{"formula": "Mn2RuInN (manganese ruthenium indium nitride)", "sg": "No. 123", "xc": "SevenNet-l3i5 (machine-learned potential)", "volume per atom [Å3/atom]": 13.1}
{"formula": "C34H24S2", "sg": "No. 15", "experiment": "volume 10.10 Å³/atom (93 K, diffraction)", "xc": "r²SCAN+D4", "volume per atom [Å3/atom]": 9.8}
{"formula": "Fe2Pt3Ni2", "sg": "C2/m", "xc": "DFT (r2SCAN)", "volume per atom [Å3/atom]": 13.2}
{"formula": "HgGeO3", "sg": "No. 167", "xc": "DFT (r2SCAN)", "volume per atom [Å3/atom]": 10.7}
{"formula": "LaZrSbO6", "sg": "No. 149", "xc": "SevenNet-l3i5 (machine-learned potential)", "volume per atom [Å3/atom]": 14.9}
{"formula": "Sr2TiBiO6", "sg": "R-3", "xc": "MACE-MPA-0 (machine-learned potential)", "volume per atom [Å3/atom]": 14.2}
{"formula": "Sc2CI2", "sg": "P-3m1", "case": "-1% biaxial strain in the (0001) plane", "xc": "vdW-DF3-opt1", "volume per atom [Å3/atom]": 22.2}
{"formula": "In5N2As2Sb", "sg": "No. 160", "xc": "SOGGA", "volume per atom [Å3/atom]": 23.4}
{"formula": "C18Cl12", "sg": "C2/c", "xc": "DFT-LDA", "volume per atom [Å3/atom]": 16.9}
{"formula": "Sr2YScCu4Zn4", "sg": "No. 12", "xc": "HISS", "volume per atom [Å3/atom]": 21.4}
{"formula": "Ag-Cu-Sn compound Ag2CuSn", "sg": "No. 123", "xc": "OFR2", "volume per atom [Å3/atom]": 16.9}
{"formula": "NiCdF6", "sg": "R-3", "case": "-1% uniaxial strain along [0001]", "xc": "DFT (r2SCAN)", "volume per atom [Å3/atom]": 12.2}
{"formula": "Sc4ZnC2Pb", "sg": "No. 187", "xc": "DFT (PBEsol)", "volume per atom [Å3/atom]": 17.6}
{"formula": "Pd2Cu3", "sg": "I4/mmm", "xc": "DFT (r2SCAN)", "volume per atom [Å3/atom]": 12.9}
{"formula": "Ga3AlN3P", "sg": "No. 6", "xc": "DFT (r2SCAN)", "volume per atom [Å3/atom]": 13.1}
{"formula": "BaSrZr2O6", "sg": "P4/mmm", "xc": "rigid-ion Morse (force field)", "volume per atom [Å3/atom]": 14.6}
{"formula": "Hf3InO", "sg": "Cmcm", "case": "-3% biaxial strain in the (001) plane", "xc": "DFT (PBEsol)", "volume per atom [Å3/atom]": 16.7}
{"formula": "PtNi3Si2 (platinum nickel silicide)", "sg": "No. 187", "xc": "WC", "volume per atom [Å3/atom]": 11.9}
{"formula": "Mo-Fe compound MoFe3", "sg": "No. 63", "xc": "DFT (PBEsol)", "volume per atom [Å3/atom]": 11.9}
{"formula": "LaYCu4Si4 (lanthanum yttrium copper silicide)", "sg": "No. 65", "xc": "DFT (PBEsol)", "volume per atom [Å3/atom]": 15.9}
{"formula": "Ti-Mo compound TiMo", "sg": "No. 129", "xc": "DFT (r2SCAN)", "volume per atom [Å3/atom]": 16.1}
{"formula": "Zr2N2Te", "sg": "No. 164", "xc": "DFT (r2SCAN)", "volume per atom [Å3/atom]": 16.8}
{"formula": "Sn6Pb2O (tin lead oxide)", "sg": "No. 164", "xc": "DFT (PBEsol)", "volume per atom [Å3/atom]": 24.8}
{"formula": "Hf5Bi4", "sg": "I4/m", "xc": "DFT-LDA", "volume per atom [Å3/atom]": 24.5}